Computed values

PET-OMAD-S (machine-learned potential) gives PtWTa2Si4 (space group Pm) (uniaxial strain ∥ [010]: +0.75%) an energy relative to the unstrained cell of 0.286 meV/atom and a uniaxial stress, positive in tension of 0.810 GPa.
EAM (force field) predicts that NiPdPtFe (space group Pmmm) (biaxially strained by -2.4% in the (001) plane) has an energy relative to the unstrained cell of 8.816 meV/atom and a mean in-plane stress, positive in tension of -4.800 GPa.
HSE03 gives Sb2RuFeO6 (space group C2/m) a largest spin moment on one atom of 4.002 μB.
MACE-MPA-0 (machine-learned potential) predicts that GeSi3 (space group R3m) (+2.4% biaxial strain in the (0001) plane, other dimensions held) has an energy relative to the unstrained cell of 14.29 meV/atom and a mean in-plane stress, positive in tension of 4.275 GPa.
DFT-PBEsol predicts that Ni3Pd3FeMn (space group P-4m2) (biaxially strained by -0.5% in the (001) plane) has a volume of 12 Å³/atom.
MACE-MPA-0 (machine-learned potential) predicts that Zn2HfSiO6 (space group R3) has a shear modulus (Hill average) of 99.49 GPa, a Young's modulus (Hill average) of 256.9 GPa, an elastic constant C11 of 389.7 GPa, an elastic constant C12 of 164.5 GPa, an elastic constant C13 of 132.9 GPa and an elastic constant C33 of 256.0 GPa.
DFT-PBEsol predicts that Al2O3 (space group C2/m) (using the Ga2O3 cell parameters) has a calculated band gap of 3.6 eV. Experimentally, unstrained Al2O3 (θ, C2/m) has a band gap of 7.4 eV.
DFT-PBE predicts that Zn2SSe (space group P3m1) (-4.5% (0001) biaxial strain, out-of-plane dimension fixed) has a mean electron effective mass of 0.15 m_e.
DFT-PBE predicts that γ-TeO2 (biaxially strained by -0.75% in the (001) plane) has a lattice constant a of 4.443 Å, a lattice constant b of 5.073 Å, a lattice constant c of 8.854 Å, a density of 5.313 g/cm³, a mean distance to the nearest neighbour of 1.900 Å and a shortest distance from O to its first shell of neighbours of 1.881 Å. In experiments on TeO2 (P212121), a = 4.351, b = 4.898, c = 8.576 Å (diffraction, on the paper's own axes). In experiments on unstrained TeO2 (paratellurite, P41212), the density is 6 g/cm³ (293 K).
DFT (LDA) gives Ge2SbGaTe5 (space group P3m1) a formation energy of -0.1 eV/atom.
DFT (LDA) gives FeCoNi2 (space group C2/m) a net magnetic moment of 1.2 μB/atom.
rigid-ion Morse (force field) predicts that AlScO3 (space group R3c) (+3% (0001) biaxial strain, out-of-plane dimension fixed) has an energy relative to the unstrained cell of 29.67 meV/atom and a mean in-plane stress, positive in tension of 14.59 GPa.
DFT-PBEsol predicts that Ca2KCsP2 (space group Pmmm) has a lattice constant a of 3.978 Å, a lattice constant b of 6.387 Å, a lattice constant c of 8.220 Å, a density of 2.497 g/cm³ and a mean distance to the nearest neighbour of 3.059 Å.
SCAN predicts that ZrSiO4 (space group F-43m) has a mean electron effective mass of 0.66 m_e.
SevenNet-l3i5+D3(BJ) (machine-learned potential) gives In4PAs2Sb (space group Amm2) a lowest optical phonon at the zone centre (negative if imaginary) of 26.49 cm⁻¹.
vdW-DF2 predicts that a 2D sheet of CdI2 (ε_biax = +4% in plane) has a lowest optical phonon at the zone centre (negative if imaginary) of 43.91 cm⁻¹.
HSE06@PBE gives CdSnBr4 (space group C2/m) (on the lattice of CdSnCl4) a calculated smallest direct gap of 3.286 eV.
DFT-PBEsol predicts that Co4ScSi (space group P-6m2) (biaxially strained by -2.4% in the (0001) plane) has a calculated band gap of 0.0 eV.
DFT-PBEsol gives vacancy-ordered double perovskite Cs2TeCl6 (biaxially strained by +2% in the (001) plane) a static dielectric constant of 8.
PW91 gives SiSn (space group Imm2) (biaxially strained by -1.2% in the (001) plane) an energy relative to the unstrained cell of 2.521 meV/atom and a mean in-plane stress, positive in tension of -1.216 GPa.
PET-OMat-S (machine-learned potential) predicts that Sc (space group Fm-3m) has a volume of 25 Å³/atom. Experiment gives it a volume of 23.41 Å³/atom (diffraction).
DFT-HSE06 gives T2-Al2MgC2 (biaxially strained by -0.8% in the (11-20) plane) a calculated band gap of 2.5 eV.
DFT-PBEsol predicts that Al2CdSiO6 (space group P-6m2) has a volume of 11 Å³/atom.
LAK gives wurtzite MgTe a calculated band gap of 3.4 eV. Experimentally, MgTe (P63mc) has a band gap of 3.49 eV (β, wurtzite, direct).
PBEsol+SOC gives Ni2AsSb (space group P-6m2) (under 6 GPa pressure) a calculated band gap of 0.0 eV.
WC gives a sheet of ZrS2 (+1.5% uniaxial strain along a shortest lattice vector) a lowest optical phonon at the zone centre (negative if imaginary) of 153.6 cm⁻¹.
r²SCAN+D3(BJ) gives MoTe4Br (space group P-1) (under 2 GPa pressure) a mean electron effective mass of 0.37 m_e.
PBE+D3(BJ) gives Ti4SSe5Te2 (space group Pm) a formation energy of -0.9 eV/atom.
DFT-PBEsol predicts that HfZrCN (space group P21/m) has a lattice constant a of 5.614 Å, a lattice constant b of 3.239 Å, a lattice constant c of 5.620 Å, a density of 10.20 g/cm³, a mean distance to the nearest neighbour of 2.278 Å and a β of the conventional cell of 109.5 °.
DFT-PBE predicts that La4Fe7Si6 (space group Im-3m) has a volume of 17 Å³/atom.
SevenNet-0+D3(BJ) (machine-learned potential) gives SbNbO4 (space group Pmn21) (remark: doubtful: it relaxed to a cell whose proportions differ from the given one's by over 8%) a volume of 16 Å³/atom. Experiment gives SbNbO4 (Pna21) a volume of 13.47 Å³/atom (diffraction).
GLLB-SC predicts that HfCaRb2Se4 (space group C2/m) (uniaxial strain ∥ [100]: +2.4%) has a calculated smallest direct gap of 2.136 eV.